Calculated properties

As measured, Pt (Fm-3m) has a volume of 15.08 Å³/atom (diffraction). At the DFT-PBE level, platinum (Pt) in Fm-3m shows a cell volume per atom of 15.6 Å3/atom.